Computed values

Crystal & Space group & System & expt. & Method & Remark & Result \\
\hline
CdHgSSe & Cm & Br at the S position (Br(S)) (site 1 of 4), 1 in 8 & - & r²SCAN & - & computed E_gap (HOMO-LUMO) 0.000 eV \\
In2S3 & R-3c & - & In2S3 (beta, tetragonal, I41/amd): band gap 2.0 eV (single crystal, optical absorption) & LDA & - & computed largest gap near E_F 0.239 eV; computed E_gap (HOMO-LUMO) 0.239 eV \\
wurtsalt ZnZrN₂ & - & - & - & GGA-PBEsol & - & cell volume per atom 12.1 Å3/atom \\
NdSF (100) & P4/nmm & 5.8 Å film & - & r²SCAN & doubtful: the cell isn't fully relaxed & total magnetic moment per atom 1.00 μB/atom \\